MnPtSe3S, sheet
functional: DFT-LDA
maximum local spin moment: 2.886 μB

LiNbO3-type MgSiO<sub>3</sub>
functional: r²SCAN
unit-cell edge length a: 4.829 angstrom
length of lattice vector c: 12.42 angstrom

cubic AlAs(110), 4.1 Å thick layer
functional: DFT-LDA
EA: 3.96 eV
experiment: AlAs (zincblende, F-43m): electron affinity 3.5 eV (298 K)

α-Sn (space group Fd-3m), neutral Sn vacancy, 32-atom cell, from the pure elements
functional: GGA-PBEsol
remark: doubtful
formation energy: 1.85 eV
experiment: Sn (I41/amd): vacancy formation energy 0.5 eV (positron annihilation)

AlGa2N3 (space group Fmm2), sheet, 2 layers
functional: DFT-LDA
calculated minimum direct energy gap: 2.286 eV
experiment: AlGa2N3 (alloy, P63mc): band gap 4.09 eV (film, photoluminescence peak)

SnTiCd<sub>2</sub>O<sub>6</sub> (space group R3), Cd-site In (In<sub>Cd</sub>) (site 1 of 2), 1 out of 8
functional: GGA-PBEsol
ΔE<sub>sub</sub>: -0.06 eV

rock-salt MgO, O-site F (F<sub>O</sub>), 1 out of 16
functional: GGA-PBEsol
ΔE<sub>sub</sub>: 2.73 eV

CoPt3Ge2Si2 (space group Pm), neutral Pt-on-Co antisite, 32-atom cell
functional: GGA-PBEsol
average outward displacement of the defect's nearest neighbors: 0.077 angstrom
max. displacement of host atoms: 0.155 angstrom

antifluorite K<sub>2</sub>O
functional: r2SCAN+D3(BJ)-ATM
atomic volume: 21.1 A^3/atom
experiment: volume 22.22 Å³/atom (diffraction)

MnPBr(100) (space group Pca2<sub>1</sub>), 11.7 Å thick layer
functional: DFT-LDA
remark: not the ground state
N(E) within ~0.2 eV of E<sub>F</sub>: 0.475 states/eV per atom
spin polarisation near the Fermi level: -57.07 %
maximum local spin moment: 3.984 μB

Hg2SSe (space group Cm), (010) surface, 4.3 Å film
functional: GGA-PBEsol
EA: 4.08 eV

SnSi<sub>4</sub>C<sub>5</sub> (space group R3m)
functional: MACE-MPA-0 (machine-learned potential)
formation energy from the elements: 0.01 eV per atom

SnAl<sub>2</sub>CdSb<sub>4</sub>(010) (space group Cm), 4.5 Å thick layer
functional: vdW-DF
EA: 3.86 eV

CuAl2-type Fe<sub>2</sub>B(101), 8.0 Å thick layer
functional: r2SCAN+rVV10
calculated E<sub>g</sub>: 0.00 eV
experiment: bulk Fe2B (I4/mcm): band gap 0 eV (a metal, no gap)

Ta<sub>2</sub>SiGe (space group Pmm2), neutral vacancy on the Ta sublattice (V<sub>Ta</sub>) (next to 4 Ge, 2 Si and 6 Ta), 32 atoms per supercell, pure elements as reference
functional: r2SCAN+SOC
remark: doubtful: it includes the strain energy of another functional's geometry
formation energy: 2.25 eV

GeSiO<sub>4</sub>(001) (space group P2<sub>1</sub>), 7.1 Å thick layer
functional: GGA-PBE
EA: 5.35 eV

GeSc2SeTe3 (space group Imm2), (010) surface, 11.6 Å film
functional: HSE
calculated minimum direct energy gap: 1.337 eV

V<sub>2</sub>WNbO<sub>8</sub> (space group Cmm2), neutral Nb on the vanadium site (Nb<sub>V</sub>) (site 2 of 2), 24 atoms per supercell, pure elements as reference
functional: GGA-PBEsol
remark: doubtful
formation energy: -0.02 eV

wurtzite MgS (space group P6<sub>3</sub>mc), S-site As (As<sub>S</sub>), 6.25% As doping
functional: r²SCAN
net spin magnetization integrated over the cell: 0.999 μB
maximum local spin moment: 0.334 μB

AlGaSb<sub>2</sub>(11-20) (space group R3m), 13.2 Å thick layer
functional: r²SCAN
EA: 3.99 eV

rock-salt BaSe (space group Fm-3m), (001) surface, 13.3 Å film
functional: PBE+D3
valence band maximum below the vacuum level: 4.23 eV
experiment: BaSe (cubic, Fm-3m): ionisation energy 4.7 eV (298 K, photoelectric threshold)

ZrCuSi2 (space group P4/nmm), neutral Si vacancy (4-fold site), 32-atom cell
functional: r²SCAN
remark: doubtful
N(E) within ~0.4 eV of E<sub>F</sub>: 0.384 states/eV per atom

V<sub>2</sub>CuO<sub>6</sub> (space group P-1), neutral vacancy on the O sublattice (v<sub>O</sub>) (site 3 of 3), 36 atoms per supercell, pure elements as reference
functional: r2SCAN+D3(BJ)-ATM
remark: doubtful: it includes the strain energy of another functional's geometry
formation energy: 3.31 eV

InScO3 (space group P63/mmc)
functional: GGA-PBEsol
unit-cell edge length a: 3.431 angstrom
length of lattice vector c: 12.54 angstrom

perovskite ScLaO<sub>3</sub>(100), 11.5 Å thick layer
functional: B3LYP
calculated E<sub>g</sub>: 5.14 eV
experiment: bulk ScLaO3 (Pnma): band gap 6.0 eV (onset of optical conductivity)

SnZrHfS<sub>6</sub> (space group P3m1)
functional: PBE+D3(BJ)
calculated largest E<sub>g</sub> near the Fermi energy: 0.795 eV
calculated energy gap between occupied and unoccupied states: 0.795 eV

alpha-cristobalite GeO<sub>2</sub>(001) (space group P4<sub>1</sub>2<sub>1</sub>2), 7.2 Å thick layer
functional: vdW-DF
valence band maximum below the vacuum level: 8.00 eV

C54 TiSi<sub>2</sub>(001), 6.4 Å thick layer
functional: MACE-MPA-0 (machine-learned potential)
specific surface energy: 1.75 J/m2

SnSi<sub>2</sub>CGe<sub>2</sub>(11-20) (space group P3m1), 5.7 Å thick layer
functional: GGA-PBEsol
remark: doubtful: the cell's symmetry or starting geometry may have kept it from a lower structure
specific surface energy: 1.13 J/m2

InBiSe<sub>3</sub> (space group R3m), 2D slab, thickness of 3 layers
functional: HSE06@PBE
calculated E<sub>g</sub>: 0.93 eV
experiment: InBiSe3 (alloy, R-3m): band gap 0.85 eV (film, optical)

ZrPtSe2Te2 (space group Pm)
functional: PBE+D3(BJ)
atomic volume: 24.1 A^3/atom

CoCl<sub>2</sub> (space group P-3m1), 2D slab, thickness of 3 layers
functional: rev-vdW-DF2
maximum local spin moment: 2.482 μB